DFT results

formula  symmetry  case  functional  result  experimental value
Mg2Zn3S4Te  R3m  -  r²SCAN  unit-cell edge length a 3.974 Å; lattice parameter c 49.54 Å; ρ 3.679 g cm⁻³; avg. NN distance rNN 2.395 Å  -
ZnPd₂Cu  Fm-3m, cubic  -  r²SCAN  unit-cell edge length a 6.001 Å; ρ 10.51 g cm⁻³; avg. NN distance rNN 2.598 Å; minimum distance from Cu to its nearest neighbors 2.598 Å; longest Cu bond length in the first coordination shell 2.598 Å  -
TeO3  R-3c  -  r²SCAN  unit-cell edge length a 4.936 Å; lattice parameter c 13.06 Å; ρ 6.349 g cm⁻³; avg. NN distance rNN 1.914 Å; minimum distance from O to its nearest neighbors 1.914 Å; longest O bond length in the first coordination shell 1.914 Å  a = 4.908, c = 13.061 Å (diffraction), density = 5.07 g/cm³
ordered Cd₀.₅Hg₀.₅Te  R3m, rhombohedral  -  r²SCAN  unit-cell edge length a 4.646 Å; lattice parameter c 45.43 Å; ρ 6.667 g cm⁻³; avg. NN distance rNN 2.841 Å  -
GaAlNP  P3m1  at 4.5 GPa  r²SCAN  unit-cell edge length a 3.467 Å; lattice parameter c 5.742 Å; ρ 3.937 g cm⁻³; avg. NN distance rNN 2.013 Å; minimum distance from N to its nearest neighbors 1.867 Å; longest N bond length in the first coordination shell 2.082 Å  -
rock-salt TlCl  Fm-3m  -  GGA-PBEsol  unit-cell edge length a 6.327 Å; ρ 6.289 g cm⁻³; avg. NN distance rNN 3.164 Å  density = 6.37 g/cm³ (NaCl structure); TlCl (Fm-3m): a = 6.3 Å (film)
NbVF₆  I4/mmm, tetragonal  ε_[110] = +0.5%, uniaxial  GGA-PBEsol  unit-cell edge length a 5.656 Å; lattice parameter c 7.912 Å; ρ 3.383 g cm⁻³; avg. NN distance rNN 1.983 Å; minimum distance from Nb to its nearest neighbors 1.985 Å; longest Nb bond length in the first coordination shell 2.013 Å  -
Cs₂Rb₂BeAsP  R3m, rhombohedral  +0.75% isotropic strain within the (0001) plane  r²SCAN  unit-cell edge length a 5.989 Å; lattice parameter c 27.31 Å; ρ 3.239 g cm⁻³; avg. NN distance rNN 2.935 Å; minimum distance from P to its nearest neighbors 1.983 Å; longest P bond length in the first coordination shell 1.983 Å  -
HfCuAl₂  C2/m, monoclinic  -  r²SCAN  unit-cell edge length a 5.666 Å; lattice constant b 5.660 Å; lattice parameter c 3.950 Å; ρ 7.760 g cm⁻³; avg. NN distance rNN 2.812 Å; mean Hf–neighbor distance (12 nearest neighbors) 2.819 Å  -
MoTiSiGe3  C2  -0.75% biaxial strain in the (010) plane  r²SCAN  unit-cell edge length a 4.806 Å; lattice constant b 8.684 Å; lattice parameter c 4.920 Å; ρ 7.223 g cm⁻³; avg. NN distance rNN 2.542 Å; minimum distance from Si to its nearest neighbors 2.513 Å  -
ZrCoZn  Cmcm, orthorhombic  ε_[001] = +1.6%, uniaxial  r²SCAN  unit-cell edge length a 3.981 Å; lattice constant b 8.899 Å; lattice parameter c 5.166 Å; ρ 7.822 g cm⁻³; avg. NN distance rNN 2.565 Å; minimum distance from Zr to its nearest neighbors 2.647 Å  -
CsRbNa₂Se₂  P4mm, tetragonal  -  r²SCAN  unit-cell edge length a 4.935 Å; lattice parameter c 8.008 Å; ρ 3.596 g cm⁻³; avg. NN distance rNN 3.168 Å  -